First-principles data

hexagonal Al₂SeS (P6̄m2, No. 187), under biaxial strain of -1.5% in the (0001) plane | PBE+D3(BJ) | volume 22 Å³ per atom
Cd3SSe2 (I-4m2) | r2SCAN | volume 28 Å³ per atom
cubic Ni₂CuSn (F4̄3m, No. 216) | WC | volume 13 Å³ per atom [experimental value: Ni2CuSn (Fm-3m): volume 13.05 Å³/atom (diffraction)]
HfSe2 (I-42d) | PBE | volume 36 Å³ per atom
orthorhombic LiNb₂O₅ (Pnma, No. 62) | r2SCAN | volume 13 Å³ per atom
trigonal Ni₅Cu₃Al₄ (P3m1, No. 156), under an applied pressure of 5 GPa | EAM (force field) | volume 12 Å³ per atom
cubic MgCd₂TeO₆ (Fm3̄m, No. 225) | LAK | volume 12 Å³ per atom
rhombohedral InAlSe₃ (R32, No. 155) | LDA | volume 23 Å³ per atom
rhombohedral yttrium sesquioxide (Y₂O₃) (R3̄c, No. 167) | PBE | volume 15 Å³ per atom [experimental value: Y2O3 (Ia-3): volume 14.89 Å³/atom (diffraction)]
alpha-quartz silicon(IV) oxide (P3₂21, No. 154), under an applied pressure of 5 GPa | non-SCC DFTB (tight binding) | volume 11 Å³ per atom [experimental value: SiO2 (P3221) at ambient pressure: volume 12.56 Å³/atom (diffraction)]
monoclinic PdNiGe₂ (P2₁/m, No. 11) | vdW-DF-cx | volume 15 Å³ per atom
TaNiAl2 (I-4m2) | optB86b-vdW | volume 15 Å³ per atom
hexagonal gallium monoarsenide (GaAs) (P6₃/mmc, No. 194), under an applied pressure of 4 GPa | GFN1-xTB (tight binding) | volume 19 Å³ per atom [experimental value: GaAs (F-43m) at ambient pressure: volume 22.59 Å³/atom (diffraction)]
hexagonal MnFeAs (P6̄2m, No. 189) | r2SCAN | volume 13 Å³ per atom [experimental value: volume 13.38 Å³/atom (diffraction)]
LiMg7 (P-6m2), +1% biaxial strain in the (0001) plane | CHGNet 0.3.0 (machine-learned potential) | volume 23 Å³ per atom
rhombohedral HgMn₄V₃O₁₂ (R3̄, No. 148) | PBE+U | volume 11 Å³ per atom